First-principles data

At the r2SCAN level, NaMo6Sb2 (space group I4/mmm) shows a shear modulus of 50 GPa and a Young's modulus of 131 GPa.
According to r2SCAN, K11Zr24N36 (space group P-31m) has a shear modulus of 75 GPa and a Young's modulus of 189 GPa.
According to r2SCAN, W4CuSi7 (space group P4mm) has a shear modulus of 141 GPa and a Young's modulus of 351 GPa.
At the r2SCAN level, Li2Pd2Be (space group Pm) shows a shear modulus of 34 GPa and a Young's modulus of 90 GPa.
According to r2SCAN, ordered CdSiAs0.5P1.5 (space group C2) has a shear modulus of 40 GPa and a Young's modulus of 104 GPa.
According to r²SCAN+U, Y8CdMn7O24 (space group P-1) has a shear modulus of 70 GPa and a Young's modulus of 186 GPa.
At the r2SCAN level, Ti2MoBe (space group P4/mmm) shows a shear modulus of 35 GPa and a Young's modulus of 97 GPa.
According to r²SCAN+rVV10, gamma-BiB3O6 (space group P21/c) has a shear modulus of 72 GPa and a Young's modulus of 170 GPa.
According to r2SCAN, Zr4BC (space group Imma) has a shear modulus of 65 GPa and a Young's modulus of 163 GPa.
At the r²SCAN+rVV10 level, LiHgZnInSe2S2 (space group P1) shows a shear modulus of 19 GPa and a Young's modulus of 50 GPa.
According to r2SCAN, diniobium pentoxide (Nb2O5) (space group P6_4) has a shear modulus of 28 GPa and a Young's modulus of 63 GPa. When Nb2O5 (P2/m) is measured, the shear modulus is 58.5 GPa (polycrystal, 295 K, sonic resonance). When Nb2O5 (phase not stated) is measured, the Young's modulus is 150 GPa (ceramic, 293 K, hot pressed, approximate value).
According to r²SCAN+rVV10, Zn3Ga10As4Te12 (space group P-43n) has a shear modulus of 29 GPa and a Young's modulus of 71 GPa.
According to r2SCAN, Cr3Si4 (space group I4/mmm) has a shear modulus of 168 GPa and a Young's modulus of 402 GPa.
At the r²SCAN+rVV10 level, CsHfZrTi4GaSi9Te2 (space group Pmm2) shows a shear modulus of 73 GPa and a Young's modulus of 176 GPa.
At the r2SCAN level, La2Pd2Pb (space group P4/mbm) shows a shear modulus of 28 GPa and a Young's modulus of 75 GPa.
At the r2SCAN level, Hf12TlPbGe4C6 (space group P3) shows a shear modulus of 91 GPa and a Young's modulus of 227 GPa.
At the r²SCAN+rVV10 level, BiIrSe (space group Pbca) shows a shear modulus of 72 GPa and a Young's modulus of 183 GPa.
According to r²SCAN+rVV10, Ga4Al2SbAs5 (space group P3m1) has a shear modulus of 43 GPa and a Young's modulus of 108 GPa.
At the r2SCAN level, Pd5ZnI (space group P4/mmm) shows a shear modulus of 32 GPa and a Young's modulus of 88 GPa.
At the PBEsol level, Hf2N2Te (space group I4/mmm) shows a shear modulus of 44 GPa and a Young's modulus of 115 GPa.
According to r2SCAN, Cu2Ni8Te9 (space group P4) has a shear modulus of 14 GPa and a Young's modulus of 33 GPa.
At the r2SCAN level, rubidium hexafluorotungstate(V) (RbWF6) (space group R-3) shows a shear modulus of 9 GPa and a Young's modulus of 23 GPa.
At the r2SCAN level, LiAlC (space group P6_3mc) shows a shear modulus of 118 GPa and a Young's modulus of 270 GPa.
According to PBEsol, La3Pd20Ge6 (space group Fm-3m) has a shear modulus of 34 GPa and a Young's modulus of 94 GPa.